DFT results

Task: estimate the r2SCAN result for Zn2GeS4 [I-4].
Answer: theoretical Eg^dir 2.42 eV

Q: What does HSE06 give for SrGe2O5 [Cmce]?
A: The theoretical Eg^dir is 4.16 eV, the D_calc is 5.66 g cm⁻³ and the ΔE vs. competing phases is 46 meV/atom.

Task: estimate the HSE06 result for magnesium tin nitride (MgSnN2) [Pna2_1].
Answer: theoretical Eg^dir 2.27 eV
In experiments on MgSnN2 (alloy, Fm-3m), the band gap is 2.3 eV.

Q: What does r2SCAN+U give for Mn2PbO4 [Ama2]?
A: The theoretical Eg^dir is 1.65 eV.

Q: What does r2SCAN give for T′-lanthanum cuprate?
A: The theoretical Eg^dir is 0.74 eV.

Q: What does HSE06 give for antifluorite potassium hexachloroplatinate(IV)?
A: The theoretical Eg^dir is 3.06 eV.

Task: estimate the HSE06 result for Ta7InO19 [P-6c2].
Answer: theoretical Eg^dir 3.70 eV, theoretical band gap in the presence of spin-orbit coupling 3.61 eV, D_calc 8.47 g cm⁻³ and ΔE vs. competing phases 34 meV/atom

Q: What does HSE06 give for AuZn2CsSe3 [P222_1]?
A: The theoretical Eg^dir is 3.15 eV.

Task: estimate the HSE06 result for RhLaTe [F-43m].
Answer: theoretical Eg^dir 1.52 eV

Q: What does HSE06 give for Na2PaF7 [C2/c]?
A: The theoretical Eg^dir is 6.45 eV.

Q: What does r2SCAN+U give for MnF2 [Fm-3m]?
A: The theoretical Eg^dir is 4.11 eV.
Experiment gives MnF2 (rutile, P42/mnm) a band gap of 9.0 eV.

Task: estimate the r2SCAN+U result for Zn2Ni3TeO8 [R-3m].
Answer: theoretical Eg^dir 0.90 eV

Task: estimate the HSE06 result for RbAuTe [Pmma].
Answer: theoretical Eg^dir 1.97 eV

Q: What does r2SCAN+U give for Cr8Tl4O25 [Cm]?
A: The theoretical Eg^dir is 0.99 eV.

Task: estimate the HSE06 result for RbGa3S5 [I212121].
Answer: theoretical Eg^dir 3.21 eV

Task: estimate the HSE06 result for Lu2Ca2O5 [C2/m].
Answer: theoretical Eg^dir 5.09 eV

Task: estimate the HSEsol result for SrTlI3 [Cmcm].
Answer: theoretical Eg^dir 4.20 eV, D_calc 5.37 g cm⁻³ and ΔE vs. competing phases 6 meV/atom

Task: estimate the HSE06 result for RbYTe5 [P4bm].
Answer: theoretical Eg^dir 0.97 eV

Task: estimate the HSE06 result for potassium tetrachloropalladate (K2PdCl4) [P4/mmm].
Answer: theoretical Eg^dir 3.12 eV
Experimentally, K2PdCl4 (P4/mmm) has an optical gap of 1.83 eV (single crystal, 8 K, optical absorption).

Task: estimate the r2SCAN result for RhOsS3 [R32].
Answer: theoretical Eg^dir 0.44 eV

Task: estimate the HSE06+D3 result for AlFrHBr3 [P2_1/c].
Answer: theoretical Eg^dir 6.35 eV, theoretical band gap in the presence of spin-orbit coupling 6.21 eV, D_calc 4.30 g cm⁻³ and ΔE vs. competing phases 14 meV/atom

Task: estimate the r2SCAN result for thallium nickelate (TlNiO3) [R3].
Answer: theoretical Eg^dir 0.86 eV

Q: What does r2SCAN give for Zn2Li5Cs2Cl11 [C2]?
A: The theoretical Eg^dir is 5.34 eV.

Task: estimate the r2SCAN0 result for fluorite-type SrCl2 [Fm-3m].
Answer: theoretical Eg^dir 7.82 eV and D_calc 3.10 g cm⁻³
When it is measured, the band gap is 7.5 eV and the density is 3.052 g/cm³ (cubic, 298 K).

Q: What does r2SCAN+rVV10 give for K2NiS2 [Immm]?
A: The theoretical Eg^dir is 1.34 eV.

Q: What does HSE06 give for CaRaCs2I6 [P2_1/c]?
A: The theoretical Eg^dir is 4.99 eV.

Task: estimate the r2SCAN+U result for Mg2VO3 [C2/m].
Answer: theoretical Eg^dir 2.42 eV

Task: estimate the HSE06 result for AlBi2I5 [P2_1/m].
Answer: theoretical Eg^dir 1.62 eV

Task: estimate the HSE06 result for Mg2LiNaN2 [P2_1/m].
Answer: theoretical Eg^dir 1.99 eV

Q: What does HSEsol give for CdLi2GeSe4 [P-42m]?
A: The theoretical Eg^dir is 1.90 eV, the D_calc is 4.44 g cm⁻³ and the ΔE vs. competing phases is 30 meV/atom.
As measured, CdLi2GeSe4 (Pna21) has a band gap of 2.5 eV (powder, diffuse reflectance). As measured, CdLi2GeSe4 (orthorhombic) has a density of 4.357 g/cm³ (X-ray density).

Q: What does HSE06 give for FeMnCsSe3 [C222_1]?
A: The theoretical Eg^dir is 1.85 eV.

Q: What does r2SCAN+U give for dichromium pentoxide (Cr2O5) [C2/m]?
A: The theoretical Eg^dir is 1.72 eV.